{"compound": "KSn₂Cl₅", "space_group": "Fmmm", "method": "PBEsol0", "theoretical widest gap near the Fermi level [eV]": 4.639, "theoretical gap between filled and empty levels [eV]": 4.639}
{"compound": "SnPtS₄", "space_group": "C2/m", "system": "point defect As_S (next to 2 Pt and 1 Sn), 1 in 24", "method": "PBE0", "remark": "doubtful", "theoretical widest gap near the Fermi level [eV]": 1.192, "theoretical gap between filled and empty levels [eV]": 1.192}
{"compound": "Na6ZnSe4", "space_group": "P63mc", "system": "P substituting for Se (7-fold site), 1 in 16", "method": "DFT (PBEsol)", "theoretical widest gap near the Fermi level [eV]": 1.317, "theoretical gap between filled and empty levels [eV]": 0.000, "measured": "undoped Na6ZnSe4 (P63mc): band gap 3.0 eV (powder, diffuse reflectance)"}
{"compound": "CdZnSiO₄", "space_group": "I2₁2₁2₁", "system": "point defect V_O⁰ (site 1 of 2), 28-atom cell", "method": "r2SCAN+rVV10", "theoretical widest gap near the Fermi level [eV]": 2.480, "theoretical gap between filled and empty levels [eV]": 2.480}
{"compound": "MgZnO₂", "space_group": "P3m1", "method": "HSE06@PBE", "theoretical widest gap near the Fermi level [eV]": 3.228, "theoretical gap between filled and empty levels [eV]": 3.228, "measured": "Mg0.5Zn0.5O (alloy): band gap 4.5 eV (film, metastable solid solution)"}
{"compound": "cesium oxide (Cs₂O)", "space_group": "R-3m", "method": "WC", "theoretical widest gap near the Fermi level [eV]": 0.644, "theoretical gap between filled and empty levels [eV]": 0.644, "measured": "band gap 2.0 eV"}
{"compound": "WMo₃Se₄Te₄", "space_group": "P3m1", "system": "point defect W_Mo⁰ (site 3 of 3), 36-atom cell", "method": "DFT-LDA", "theoretical widest gap near the Fermi level [eV]": 0.395, "theoretical gap between filled and empty levels [eV]": 0.395}
{"compound": "LaAlTa₂O₈", "space_group": "C2", "system": "point defect V_Ta⁰ (6-fold site), 36-atom cell", "method": "r2SCAN meta-GGA", "theoretical widest gap near the Fermi level [eV]": 2.966, "theoretical gap between filled and empty levels [eV]": 0.000}
{"compound": "Zn₄SSeTe₂", "space_group": "P-42m", "system": "point defect Te_S⁰, 32-atom cell", "method": "HSE06@PBE", "theoretical widest gap near the Fermi level [eV]": 1.918, "theoretical gap between filled and empty levels [eV]": 1.918}
{"compound": "SnPtSe₄", "system": "point defect V_Sn⁰ in a sheet, under -2% of biaxial strain in its plane, 36-atom cell", "method": "DFT-LDA", "theoretical widest gap near the Fermi level [eV]": 0.214, "theoretical gap between filled and empty levels [eV]": 0.074}
{"compound": "Ga2AlInO6", "space_group": "R3", "system": "neutral In vacancy, 40-atom cell", "method": "HSE06@PBE", "theoretical widest gap near the Fermi level [eV]": 2.308, "theoretical gap between filled and empty levels [eV]": 0.426, "net spin moment of the cell [μB]": 2.999, "largest spin moment on one atom [μB]": 0.309}
{"compound": "W₃MoS₅Se₃", "space_group": "Cm", "method": "HSEsol", "theoretical widest gap near the Fermi level [eV]": 1.283, "theoretical gap between filled and empty levels [eV]": 1.283}